| crystal | symmetry | case | lab value | functional | volume [Å³ per atom] |
|---|---|---|---|---|---|
| YCo3Si2 | P6/mmm | no spin | - | DFT (r2SCAN) | 13.4 |
| TlAlF4 | P4/mbm | - | TlAlF4 (P4/mmm): volume 14.23 Å³/atom (diffraction) | r²SCAN+rVV10 | 13.4 |
| orthorhombic Zr2Rh5Ga | Pbam, orthorhombic | - | - | DFT (r2SCAN) | 15.2 |
| tetragonal CoPt2 | I4/mmm, tetragonal | - | - | DFT (r2SCAN) | 14.0 |
| hexagonal Dy3Al | P63/mmc, hexagonal | - | - | DFT (r2SCAN) | 26.3 |
| trigonal Cu12(CO4)(PO4)3 | P3m1, trigonal | - | - | DFT (r2SCAN) | 11.1 |
| tetragonal LaPdBi2 | P4/nmm, tetragonal | - | - | r²SCAN+rVV10 | 27.1 |
| monoclinic Pd3Se4 | C2/m, monoclinic | - | - | r²SCAN+rVV10 | 19.4 |
| monoclinic ScZrSe6 | Pm, monoclinic | - | - | optB86b-vdW | 23.6 |
| 1T'-tantalum ditelluride | C2/m, monoclinic | - | volume 26.32 Å³/atom (diffraction) | vdW-DF-cx | 25.7 |
| monoclinic Ag8Bi7GaF32 | C2/m, monoclinic | - | - | r²SCAN0 | 15.0 |
| monoclinic YRh3P2 | C2/m, monoclinic | - | - | DFT (r2SCAN) | 15.4 |
| orthorhombic LuPt2Ge | Pnma, orthorhombic | - | - | DFT (r2SCAN) | 17.6 |
| triclinic Ga24WB7N32 | P1, triclinic | - | - | DFT (r2SCAN) | 10.4 |
| orthorhombic BiCu3S3 | P212121, orthorhombic | - | volume 19.26 Å³/atom (diffraction) | r²SCAN+rVV10 | 18.6 |
| ScPd8 | I4/mmm | - | - | r²SCAN+rVV10 | 15.0 |